Calculated properties

2H-tungsten(IV) telluride (P6₃/mmc, #194) (uniaxial [0001] strain of +2%, laterally clamped) was studied in HSE06, where its calculated minimum direct band gap equals 1.360 eV.
KTaF6 (Fm-3m) was studied in PBEsol, where its one-third of the trace of the high-frequency dielectric tensor equals 1.742, its mean long-wavelength refractive index equals 1.320 and its double refraction (n_e − n_o) equals 0.000.
Within optB88-vdW, MgZn2S3 (P63mc) is found to have a calculated energy band gap of 2.34 eV.
zircon-type scandium orthovanadate (I4₁/amd, #141) was studied in HSE06, where its calculated minimum direct band gap equals 4.137 eV. Experiment gives ScVO4 (I41/amd) an optical gap of 3.49 eV (77 K, lowest band of the luminescence excitation spectrum).
Si₂GeSn (Cm, #8) was studied in LDA, where its heat of formation equals 0.20 eV/atom.
Within HSE06, carborundum (SiC) (P6̄m2, #187) is found to have a calculated energy band gap of 2.63 eV. Measurements on SiC (3C) find a band gap of 2.3 eV (indirect; same value listed for 0 K and room temperature).
Within vdW-DF2, Mo₂RhCu (P4/mmm, #123) is found to have a near-Fermi-level density of states (DOS, window half-width ≈ 0.2 eV) of 1.160 states/eV per atom and an average electron speed at the Fermi level of 3.311 10⁵ m/s.
Within PET-MAD-S 1.6 (machine-learned potential), Nb₇Mo (I4/mmm, #139) is found to have a B_0 of 115 GPa.
Cs₅F₄Cl (C2/m, #12) (+3.38% [100]/[010] shear strain) was studied in PBEsol, where its static relative permittivity equals 13.7.
Within r²SCAN, potassium calcium triiodide (KCaI₃) (Cmcm, #63) is found to have a max. Γ phonon freq. (computed cell) of 189.9 cm-1.
Within r²SCAN, BaGe₂Te₃ (P3̄m1, #164) is found to have a mean atomic volume of 32.1 Å³ per atom.
Within MS2, tungsten hemiboride (W₂B) (I4/mcm, #140) ((110)-plane biaxial strain: -1.5%) is found to have a near-Fermi-level density of states (DOS, window half-width ≈ 0.2 eV) of 0.559 states/eV per atom.
GeGaSbSe (P3m1, #156) was studied in LDA (remark: doubtful: it relaxed to a cell whose proportions differ from the given one's by over 8%), where its mean atomic volume equals 25.7 Å³ per atom.
C54 RuAl₂ was studied in rSCAN (remark: doubtful: it includes the strain energy of another functional's geometry), where its relative energy vs. the I4/mmm polymorph equals -24.54 meV per atom.
Within HSE06, In₄Ga₂N₅As (P3m1, #156) (remark: doubtful: it includes the strain energy of another functional's geometry) is found to have a heat of formation of 0.07 eV/atom.
SrMgSSe (R3m, #160) was studied in PBEsol, where its lowest q = 0 optical phonon frequency ν_opt (minus sign if imaginary) equals 118.1 cm-1, its mean κ_lat (T = 300 K) equals 3.000 W/mK, its κ_lat ⊥ c at room temperature equals 2.831 W/mK, its lattice contribution to the c-axis thermal conductivity at room temperature equals 3.337 W/mK and its κ_l,avg (300 K, no isotope scattering) equals 3.036 W/mK.
zinc-blende BeSe (F-43m) was studied in PBEsol on HSE06 bands + spin-orbit coupling, where its isotropic average of the electron mobility at room temperature equals 534.0 cm²/(V s) and its μ_p at room temperature (isotropic average) equals 267.2 cm²/(V s).
emplectite CuBiS₂ (at 4.5 GPa) was studied in HSE06, where its calculated energy band gap equals 1.25 eV. When CuBiS2 (Pnma) at ambient pressure is measured, the band gap is 1.65 eV.
Within r²SCAN, Mn₂CoZn (P4mm, #99) (at 5 GPa) is found to have a volumetric change of -6.228 %.
Within rVV10, Al₂Ge₄O₁₁ (P1̄, #2) is found to have a hole conductivity effective mass (directional harmonic mean) of 3.103 m_0, an arithmetic mean of the Voigt and Reuss shear moduli of 31.82 GPa, a VRH Young's modulus of 78.94 GPa and a Hill-averaged Poisson ratio of 0.240.
Within r²SCAN, Co2Ni3Ag (P4/mmm) is found to have an a-axis lattice constant of 2.572 Å, a lattice parameter c of 10.68 Å, a theoretical density of 9.448 g/cm^3, a mean NN distance of 2.452 Å and an avg. distance from Ag to its 12 NNs of 2.689 Å.
Sn₅SSe₃Te (R3m, #160) (-1.5% strain applied along the [0001] axis) was studied in r²SCAN (remark: without LO-TO splitting), where its highest phonon wavenumber at q = 0 (without LO–TO splitting) equals 196 cm-1.
Within optPBE-vdW, Pt₂CuAl (Fm3̄m, #225) is found to have a near-Fermi-level density of states (DOS, window half-width ≈ 0.2 eV) of 0.466 states/eV per atom, an average electron speed at the Fermi level of 6.405 10⁵ m/s and a relative energy vs. the P4/mmm polymorph of 36.61 meV per atom.
Within LDA (VWN), tantalum diarsenide (TaAs₂) (P6₄22, #181) (remark: doubtful) is found to have a near-Fermi-level density of states (DOS, window half-width ≈ 0.2 eV) of 0.507 states/eV per atom.